## Tl2BeCl4 (P21/m)
HSE06 results
calculated smallest valence-to-conduction band separation at the same k-point: 4.61 eV
calculated electronic band gap E_g with SOC included: 4.28 eV

## BaSr2MgSi2O8 (P-3m1)
HSE06 results
calculated smallest valence-to-conduction band separation at the same k-point: 6.83 eV

## HgGa4As4S (R3m)
HSE06 results
calculated smallest valence-to-conduction band separation at the same k-point: 1.15 eV
calculated electronic band gap E_g with SOC included: 1.04 eV

## AgCuZnSiTe4 (I-4)
HSE06 results
calculated smallest valence-to-conduction band separation at the same k-point: 1.61 eV
calculated electronic band gap E_g with SOC included: 1.40 eV

## GdO(NO2) (Cmme)
HSE06 results
calculated smallest valence-to-conduction band separation at the same k-point: 3.71 eV
calculated electronic band gap E_g with SOC included: 3.71 eV

## Ba4Nb2O9 (P321)
HSE06 results
calculated smallest valence-to-conduction band separation at the same k-point: 5.33 eV
density: 5.66 g/cm³
energy relative to competing phases: -43 meV per atom

## Ca3Ga3N5 (P-1)
HSE06 results
calculated smallest valence-to-conduction band separation at the same k-point: 2.92 eV

## ScP5 (P21/m)
HSE06 results
calculated smallest valence-to-conduction band separation at the same k-point: 1.12 eV

## MnRh2O4 (Fd-3m)
HSE06 results
calculated smallest valence-to-conduction band separation at the same k-point: 2.72 eV

## HfSnTe4 (Cmc21)
HSE06 results
calculated smallest valence-to-conduction band separation at the same k-point: 0.52 eV
calculated electronic band gap E_g with SOC included: 0.37 eV

## InSiS3 (P1)
HSE06 results
calculated smallest valence-to-conduction band separation at the same k-point: 3.62 eV
calculated electronic band gap E_g with SOC included: 3.54 eV

## Ag2In2TeS3 (C2)
HSE06 results
calculated smallest valence-to-conduction band separation at the same k-point: 1.31 eV
calculated electronic band gap E_g with SOC included: 1.27 eV

## La2ZnO4 (P42/ncm)
HSE06 results
calculated smallest valence-to-conduction band separation at the same k-point: 3.09 eV
calculated electronic band gap E_g with SOC included: 3.10 eV

## ZrAl8C7 (R-3m)
HSE06 results
calculated smallest valence-to-conduction band separation at the same k-point: 1.16 eV
calculated electronic band gap E_g with SOC included: 0.41 eV
density: 3.50 g/cm³
energy relative to competing phases: 13 meV per atom

## Cd2P2O7 (cadmium diphosphate) (P-1)
HSE06 results
calculated smallest valence-to-conduction band separation at the same k-point: 5.18 eV

## TaSbO4 (Pnna)
HSE06 results
calculated smallest valence-to-conduction band separation at the same k-point: 4.19 eV
experiment: TaSbO4 (Pna21): band gap 3.7 eV (powder, diffuse reflectance)

## Sr3WN4 (P-421c)
HSE06 results
calculated smallest valence-to-conduction band separation at the same k-point: 3.34 eV
calculated electronic band gap E_g with SOC included: 3.22 eV

## Rb2C2O4 (dirubidium oxalate) (Pbam)
HSE06 results
calculated smallest valence-to-conduction band separation at the same k-point: 4.69 eV
calculated electronic band gap E_g with SOC included: 4.69 eV

## ordered Mg0.5Hg0.5Se (Pmn21)
HSE06 results
calculated smallest valence-to-conduction band separation at the same k-point: 1.35 eV
calculated electronic band gap E_g with SOC included: 1.29 eV

## α-germanium(II) telluride
r²SCANh results
calculated smallest valence-to-conduction band separation at the same k-point: 1.20 eV
density: 5.92 g/cm³
energy relative to competing phases: 45 meV per atom
experiment: density 6.14 g/cm³

## beta-magnesium molybdate
r²SCAN0 results
calculated smallest valence-to-conduction band separation at the same k-point: 6.52 eV
calculated electronic band gap E_g with SOC included: 6.46 eV
density: 3.88 g/cm³
energy relative to competing phases: -45 meV per atom
experiment: band gap 4.97 eV (single crystal, optical absorption edge), optical gap 4.97 eV (the energy at which the edge's Urbach tails converge, from 100 to 500 K, by optical absorption, on a single crystal)

## CaLaAlO4 (I4mm)
HSE06 results
calculated smallest valence-to-conduction band separation at the same k-point: 4.93 eV
calculated electronic band gap E_g with SOC included: 4.48 eV

## K2Cu4S3 (C2/m)
HSE06 results
calculated smallest valence-to-conduction band separation at the same k-point: 1.12 eV

## hexagonal InGaO3 (P63/mmc)
HSE06 results
calculated smallest valence-to-conduction band separation at the same k-point: 3.51 eV
experiment: InGaO3 (β-Ga2O3 type, C2/m): band gap 3.3 eV (approximate)

## pyrochlore yttrium hafnate
HSE06 results
calculated smallest valence-to-conduction band separation at the same k-point: 4.77 eV

## SrNd2Se4 (I-42d)
r²SCAN+rVV10 results
remark: 4f levels left out
calculated smallest valence-to-conduction band separation at the same k-point: 2.11 eV

## (NO2)AsF6 (nitryl hexafluoroarsenate) (C2/m)
HSE06 results
calculated smallest valence-to-conduction band separation at the same k-point: 6.01 eV
calculated electronic band gap E_g with SOC included: 5.96 eV

## Zn4Te3Se (I-42m)
HSE06 results
calculated smallest valence-to-conduction band separation at the same k-point: 2.22 eV

## stannite CZGeS
HSE06 results
calculated smallest valence-to-conduction band separation at the same k-point: 1.70 eV
calculated electronic band gap E_g with SOC included: 1.69 eV
density: 4.32 g/cm³
energy relative to competing phases: 6 meV per atom
experiment: band gap 2.25 eV (stannite, 300 K, direct), density 4.354 g/cm³ (stannite, 300 K, X-ray)

## BaSiP2 (C2/c)
HSE06 results
calculated smallest valence-to-conduction band separation at the same k-point: 1.45 eV
calculated electronic band gap E_g with SOC included: 1.44 eV

## orthorhombic yttrium tungstate
HSE06 results
calculated smallest valence-to-conduction band separation at the same k-point: 6.23 eV
calculated electronic band gap E_g with SOC included: 6.16 eV

## Hg2ZnSe3 (Cc)
HSE06 results
calculated smallest valence-to-conduction band separation at the same k-point: 0.57 eV